When a Ca dopant on a Sr site in Sr2TiFeO6 (Fm-3m, no. 225) (1 in 8) is calculated with r²SCAN, the near-Fermi-level density of states (DOS, window half-width ≈ 0.4 eV) is 0.160 states/eV per atom, the spin polarization ratio near the Fermi energy is 88.33 %, the net spin magnetisation per cell is 16 Bohr magnetons and the maximum site-projected spin moment is 3.248 Bohr magnetons. We ran CHGNet 0.3.0 (machine-learned potential) on WO3 (P4/nmm) and found that its cell volume per atom is 14.5 Å³ per atom. In experiments on it, the volume is 13.83 Å³/atom (diffraction). We ran PBE+D3(BJ) on Mg6SSe2Te3 (Cm, no. 8) and found that its electron effective mass m* is 0.20 m_e. When a two-dimensional crystal of zirconium(IV) telluride (P-3m1, no. 164) (1 layer) is calculated with rSCAN, the near-Fermi-level density of states (DOS, window half-width ≈ 0.2 eV) is 0.294 states/eV per atom.